Crystal	Space group	System	Theory	Remark	Result	expt.
ScCu2TaO6	R3	-	r2SCAN	doubtful	average volume per atom 10.9 Å^3/atom	-
KMnBr6	R-3	in the KReBr6 lattice	PBEsol	-	net spin moment 0.40 Bohr magnetons per atom	-
TiRuCo2Si5	P3m1	-	WC	doubtful: it includes the strain energy of another functional's geometry	E_form -0.51 eV/atom	-
SrPtPb	P2_13	-	r2SCAN	-	E_form -0.71 eV/atom	-
InGa2BP4	R3m	-	MS1	-	E_form -0.14 eV/atom	-
Cs2CdTiO4	I-4	-	DD-r2SCANH	-	calculated lowest direct bandgap 6.395 eV	-
Y2Zr2S7	Fd-3m	-	r2SCAN	-	average volume per atom 23.5 Å^3/atom	-
BaMn2In2	I4/mmm	-	r2SCAN	-	net spin moment 0.00 Bohr magnetons per atom	-
FeAg2	Pnma	-	MACE-MPA-0 (machine-learned potential)	without LO-TO splitting	highest Γ-point phonon frequency 210 1/cm	-
CaMgZnSi2	I-4m2	in the CaAgZnSi2 lattice	HISS	-	stiffness matrix element C33 180.6 GPa; stiffness matrix element C44 52.14 GPa; Voigt-Reuss-Hill Poisson ratio ν_VRH 0.246; longitudinal sound speed in the polycrystalline material 6.691 km/s; speed of sound (shear waves, polycrystal) 3.885 km/s; θD from elastic constants 484.9 K	-
CoNb2Si2	C2/m	-	r2SCAN	-	DOS near EF (about ±0.2 eV) 0.497 states/eV per atom	-
VCrFe	P4/nmm	-	LAK	doubtful	average volume per atom 12.8 Å^3/atom	-
C11b Cr2Al	-	under 6 GPa pressure	HSEsol	-	calculated band gap Eg 0.00 eV	-
Ag4InBi	F-43m	-	PBEsol	without LO-TO splitting	highest Γ-point phonon frequency 230 1/cm	-
W	I4/mmm	-	r2SCAN	-	average volume per atom 16.3 Å^3/atom	W (Im-3m): volume 15.85 Å³/atom (298 K, diffraction)
RuSe4	C2/m	+1.5% biaxial strain parallel to (001)	PBEsol+DMFT	-	largest paramagnetic-state d-shell local moment at long times 0.000 μB; largest instantaneous d-shell magnetic moment 1.377 μB; QP mass enhancement 1.063	-
HgCd3S3Te	R3m	-	HSE06	-	calculated band gap Eg 0.22 eV	-
Co2NiSn	P4/mmm	-	PBEsol+SOC	-	DOS near EF (about ±0.2 eV) 1.521 states/eV per atom; maximum site-projected spin moment 1.193 μB; maximum magnitude of the site-projected orbital moment 0.088 μB	-
ZrSi	Cmmm	on the lattice of TiSi	PBEsol	-	speed of sound (shear waves, polycrystal) 3.904 km/s; θD from elastic constants 538.2 K	-
Y2ScIrAl3Sn2	Amm2	-	r2SCAN	-	E_form -0.85 eV/atom	-
Cr3GaC2	P6_3/mmc	+1% uniaxial strain parallel to [11-20]	HSE06	-	calculated band gap Eg 0.00 eV	-
elpasolite Cs2KGaF6	-	+2% uniaxial strain parallel to [001]	r2SCAN	-	calculated lowest direct bandgap 7.233 eV	-
CaLa2O4	Fd-3m	-	PBEsol	-	conduction-band effective mass 0.89 m_e	-
Sc4Al2O	I4/mmm	-	PBEsol	doubtful: the average over energy may be far from the value at the Fermi level itself, and can even change the other way	DOS near EF (about ±0.2 eV) 0.537 states/eV per atom	-
LiInGa4Se8	P-42m	-	PBEsol0	-	calculated lowest direct bandgap 2.419 eV	-
CaPdMg6	P4/mmm	-	HSE06	-	calculated band gap Eg 0.00 eV	-
Hf2OCl5	I4/mmm	-1% biaxial strain parallel to (001)	r2SCAN	-	unit cell dimension a 6.929 angstrom; c 8.949 angstrom; D_calc 4.253 g cm⁻³; average nearest-neighbor distance ⟨dNN⟩ 2.276 angstrom; smallest first-neighbour distance of oxygen 1.930 angstrom; first-shell O bond distance (max.) 1.930 angstrom	-
Mo5V3	Cmmm	-	PBEsol+DMFT	-	largest paramagnetic-state d-shell local moment at long times 0.107 μB; largest instantaneous d-shell magnetic moment 1.815 μB; QP mass enhancement 1.148	-
C2H6Hg2O6S2	C2/c	under 4.5 GPa pressure	rVV10	without LO-TO splitting	highest Γ-point phonon frequency 3118 1/cm	-
C12H8Br2CuN4	P-1	-	LDA	doubtful: it includes the strain energy of another functional's geometry	E_form -0.01 eV/atom	-
Ta2W3Co4	P-3m1	in the Ta2W3Mo4 lattice	HISS	-	net spin moment 0.95 Bohr magnetons per atom	-
Au6CdBi	Pmm2	-	PET-MAD-S 1.6 (machine-learned potential)	-	bulk modulus K 111 GPa	-